antiperovskite Ca3BiN (Pm-3m) | r²SCAN+rVV10 | density: 4.95 g/cm³ | energy above competing phases: -130 meV/atom | cohesive energy: 4.05 eV/atom
orthorhombic ZrIrAs (Pnma, no. 62) | r²SCAN | bulk modulus: 207 GPa
monoclinic SnTa2O6 (C2/c, no. 15), O on the Sn site (OSn) | r²SCAN, against HSE06's band edges | defect's deepest level, from the nearer band edge: 0.84 eV
orthorhombic Ti2GeSi3 (Pmmn, no. 59), (012) surface | r²SCAN | surface energy: 1.51 J/m2
trigonal NaCu3Sb2 (P-3m1, no. 164) | r²SCAN | density: 6.22 g/cm³ | energy above competing phases: 16 meV/atom | cohesive energy: 3.12 eV/atom | states at Fermi level: 0.24 per eV per atom
monoclinic Mg7Si8O22(O2) (C2/m, no. 12) | r²SCAN | depth of the self-trapped hole's level: 3.41 eV | hole self-trapping energy: 1.767 eV
orthorhombic TaRhAl (Pnma, no. 62) | r²SCAN | shear modulus: 59 GPa | Young's modulus: 159 GPa
rhombohedral SbSiTe3 (R-3, no. 148) | HSE06 | computed least direct gap: 0.98 eV | computed band gap with spin-orbit coupling: 0.71 eV; vs experimental value: band gap = 0.6 eV (powder, optical absorption edge)